Sc2HfSe4 (Cmmm) by DFT (PBEsol) -> E_f -1.60 eV atom⁻¹
F4N2SrTh2 (I4/mmm), temperature: 300 by Boltzmann equation in PBEsol -> PBEsol-BTE ⟨κ_lat⟩ at 300 K 6.08 W/(m K)
AuCd-type IrMo by PBEsol with the coupling to phonons -> linear specific heat coefficient 4.62 mJ/(mol K²)
Rh2Se3 (R-3c) by r2SCAN meta-GGA -> B0 128 GPa
AgCr2Li3O8 (P-4) by HSE06 hybrid DFT -> theoretical energy gap 3.24 eV
Al2MgSe4 (R-3m) by an independent-particle absorption spectrum (r2SCAN+rVV10, shifted to HSE06's gap) -> birefringence value (Δn) at λ = 589 nm 0.079, index of refraction at 589 nm 2.48, theoretical absorption onset relative to the band gap 1.08 eV
HgS2Ta (P6_3/mmc) by rev-vdW-DF2 -> average volume per atom 21.8 Å^3/atom
SrPt2Ge2 (P4/nmm) by r2SCAN+rVV10 -> width of the photon-energy interval showing hyperbolic behaviour 0.00 eV, chroma √(a*² + b*²) 14, CIELAB lightness 82, CIE a* 1, colour coordinate b* 14, minimum plasma energy over polarizations 2.83 eV
strontium zinc oxide (P4/mmm) by HSE06 hybrid DFT -> magnetization M 0.00 μ_B/atom
Co3LiO4 (Cmmm) by r2SCAN+U -> magnetization M 0.50 μ_B/atom
Ac2AlO6Sc (Fm-3m) by r2SCAN, of the electrons alone, at long wavelengths -> birefringence Δn 0.000, index of refraction (n) 2.110
zinc telluride (Cmcm) by r2SCAN+rVV10 -> flat-surface solar absorptance 63 %, localized surface plasmon resonance quality factor −ε1/ε2 at 633 nm 0.00, reflectance R at λ = 633 nm 34 %, luminous transmittance in daylight (10 nm film) 41 %, polarised reflectance contrast ΔR at 633 nm 7 points
Hf2IrTc (P4/mmm) by r2SCAN meta-GGA -> mass density 15.60 g cm⁻³, energy relative to competing phases 45 meV atom⁻¹, E_coh per atom 7.41 eV atom⁻¹, DOS at the Fermi level 0.32 per eV per atom
PdRhScSn2 (P3m1) by r2SCAN meta-GGA -> magnetization M 0.00 μ_B/atom
IrNaS2 (Fd-3m) by r2SCAN meta-GGA -> r2SCAN high-frequency relative permittivity 8.83
AsHNa2 (Cmcm) by r2SCAN meta-GGA -> magnetization M 0.00 μ_B/atom
beta-BaO8P2Zr by r2SCAN+rVV10 (remark: without LO-TO splitting) -> top zone-centre optical mode 1208 cm-1
AlBRe2 (Cmcm) by r2SCAN meta-GGA -> mass density 14.29 g cm⁻³, energy relative to competing phases 86 meV atom⁻¹, E_coh per atom 6.51 eV atom⁻¹, DOS at the Fermi level 0.29 per eV per atom
PdTl (P6/mmm) by r2SCAN meta-GGA -> intrinsic resistivity at 300 K 18.1 micro-ohm cm
K2MoAs2 (R-3) by r2SCAN meta-GGA -> E_f -0.28 eV atom⁻¹
B2Na3Pt7 (R-3m) by phonons alone in r2SCAN, at 300 K -> r2SCAN electron mean free path at 300 K 6.8 nm
lutetium borate (R3) by r2SCAN meta-GGA -> average volume per atom 12.3 Å^3/atom; vs lab value: LuBO3 (R-3c): volume = 11.31 Å³/atom (diffraction)
Au2Na (Fd-3m) by r2SCAN meta-GGA -> r2SCAN electron-phonon resistivity at 300 K in the lowest-resistivity direction 10.88 micro-ohm cm, r2SCAN electrical resistivity anisotropy ratio (max/min) 1, electrical resistivity due to phonon scattering at 77 K, calculated with Ziman's formula and the r2SCAN functional 2.44 micro-ohm cm, temperature coefficient of the phonon-limited resistivity at 300 K in r2SCAN 0.34 % per K, Drude relaxation time at 300 K 13.3 fs, ħω_p (r²SCAN) 5.81 eV
calcium chloride (I-42d) by HSE06 hybrid DFT -> magnetization M 0.00 μ_B/atom